Calculated properties

| Crystal | Symmetry | Case | Functional | V/N [Å3/atom] | experimental value |
|---|---|---|---|---|---|
| V2WNb2C5 | R-3m, No. 166 | (0001) plane strained biaxially by +2% | PET-OMAD-S (machine-learned potential) | 10.2 | - |
| Pb2TiHfO6 | Amm2, No. 38 | - | PBEsol | 13.2 | - |
| La2CuAl | P4/mmm | -1.5% uniaxial strain along [001] | vdW-DF-cx | 24.7 | - |
| Ba2FeTe3 | P-6 | - | PET-OMat-S (machine-learned potential) | 50.3 | - |
| Ti3CN2 | Immm, No. 71 | (010) plane strained biaxially by +1.2% | GFN1-xTB (tight binding) | 9.6 | - |
| BaAl2TiO6 | P4/mmm, No. 123 | - | r2SCAN | 10.3 | - |
| AlTaO4 | R-3m, No. 166 | - | CHGNet 0.3.0 (machine-learned potential) | 9.6 | AlTaO4 (C2/m): volume 11.73 Å³/atom (diffraction) |
| Y3Sc2InN6 | P2/m, No. 10 | under uniaxial strain of +1.5% in the [100] direction | PBE | 13.6 | - |
| PbBi2RuO6 | R32, No. 155 | under 6 GPa pressure | r2SCAN | 15.7 | - |
| LaScO3 | P-3m1, No. 164 | - | PBE | 14.0 | LaScO3 (Pnma): volume 13.31 Å³/atom (diffraction) |
| NaLiTi4O6 | P-3m1, No. 164 | - | MACE-MPA-0 (machine-learned potential) | 10.0 | - |
| HfMo3N4 | P2/m | - | SevenNet-0 (machine-learned potential) | 10.4 | - |
| Mg4Cl5F3 | P-43m | - | PBEsol | 16.8 | - |
| Na5Cl4Br | R-3m, No. 166 | (0001) plane strained biaxially by +1.2% | PET-MAD-S 1.6+D3(BJ) (machine-learned potential) | 22.4 | - |
| LiSr4Mg | I422, No. 97 | - | PBEsol | 42.6 | - |
| K2PtH4 | I4/mmm, No. 139 | under uniaxial strain of -1.6% in the [100] direction | PBE | 18.7 | - |
| HfVN2 | P-6m2, No. 187 | - | r2SCAN | 12.0 | - |
| TiCo2PtSi4 | Pm, No. 6 | - | PBE | 13.6 | - |
| Cs2Cu2Cl3Br3 | Cm | -0.8% uniaxial strain along [010] | PBEsol | 27.9 | - |
| CdZnSe2 | P3m1 | - | PBEsol | 25.2 | - |
| MgZnSe2 | P3m1, No. 156 | - | PBE | 25.3 | - |
| TaNbC2 | P4/mmm, No. 123 | - | PBE | 11.2 | - |
| Nb3Au | Pm-3n | - | PET-OMat-S (machine-learned potential) | 18.0 | volume 17.66 Å³/atom (diffraction) |
| InAlPSb | P3m1 | - | optB86b-vdW | 27.4 | - |